First-principles data

At the PET-OMat-S (machine-learned potential) level, wurtzite cadmium telluride shows an average lattice thermal conductivity at 300 K of 4.766 W/m·K, an in-plane (⊥ c) lattice thermal conductivity at 300 K of 4.510 W/m·K, a phonon thermal conductivity along the c-axis at 300 K of 5.277 W/m·K and an average lattice thermal conductivity of the isotopically pure crystal at 300 K of 4.837 W/m·K. Experiment gives CdTe (F-43m) a thermal conductivity of 0.06 W/(cm K) (300 K), a thermal conductivity of 7.5 W/(m K) (300 K) and a thermal conductivity of 6.2 W/(m K).